r2SCAN+D3(BJ) predicts that CuMg in Pm-3m (+0.75% shear, axes [001] and [110]) has a density of states within about 0.2 eV of the Fermi level of 0.273 states/eV per atom, a mean Fermi velocity of 12.08 10⁵ m/s, an energy relative to the unstrained cell of 0.254 meV/atom and a shear stress of 0.479 GPa.

SevenNet-l3i5 (machine-learned potential) predicts that Ag2Cu3 in R-3m has a volume of 14.4 Å³ per atom.

PBE gives TiMo2NbO8 in Pmmm a density of states within about 0.4 eV of the Fermi level of 0.536 states/eV per atom, a spin polarisation near the Fermi level of 5.62 % and a largest spin moment on one atom of 0.263 μB.

PW91 predicts that KCuNbN2 in P-4m2 ((100) in-plane biaxial strain of +1.6%) has a density of states within about 0.2 eV of the Fermi level of 0.541 states/eV per atom.

PBEsol gives MgCdS2 in P3m1 a volume of 24.0 Å³ per atom.

MACE-MPA-0+D3(BJ) (machine-learned potential) predicts that InAl5N6 in P31m has a volume of 11.2 Å³ per atom.

PBEsol gives CaC2-type barium dioxide (remark: without LO-TO splitting) a top optical phonon of 919 cm⁻¹. In the lab, BaO2 (I4/mmm) shows a highest zone-centre phonon of 843 cm⁻¹ (powder, Raman).

r2SCAN+rVV10 gives Pd3Nb2Se8 in Pbam (remark: doubtful) a hole mass (harmonic mean over directions) of 0.731 m_e.

PET-MAD-S 1.6 (machine-learned potential) predicts that GaAlN2 in Pmn21 has an elastic Debye temperature of 744.7 K.

PBEsol predicts that strontium tin oxide in Imma ((001) in-plane biaxial strain of -3%) has a volume of 12.8 Å³ per atom. In experiments on unstrained SrSnO3 (Pnma), the volume is 13.07 Å³/atom (diffraction).

PET-OMat-S (machine-learned potential) predicts that Cd6S3SeTe2 in P3m1 has a bulk modulus of 43 GPa.

Stillinger-Weber (force field) predicts that Cd2HgTe3 in I-4m2 (-2.4% biaxial strain in the (001) plane, other dimensions held) has a lowest optical phonon at the zone centre (negative if imaginary) of 51.93 cm⁻¹.

PBEsol predicts that Fe4Co5Pt in Cmmm (-1% [001] uniaxial strain) has a density of states within about 0.2 eV of the Fermi level of 0.969 states/eV per atom, a spin polarisation near the Fermi level of -64.03 %, a largest spin moment on one atom of 2.579 μB, an energy relative to the unstrained cell of 0.828 meV/atom and a uniaxial stress, positive in tension of -2.067 GPa.

revPBE gives Sn3Ge4Si3 in Cm a theoretical band gap of 0.00 eV.

r²SCAN predicts that TaNb3Se8 in Cmmm has an energy of formation of -0.77 eV per atom.

PBE predicts that CdSnSSe in P4/mmm (P = 3 GPa) has a density of states within about 0.2 eV of the Fermi level of 0.183 states/eV per atom and a mean Fermi velocity of 7.427 10⁵ m/s.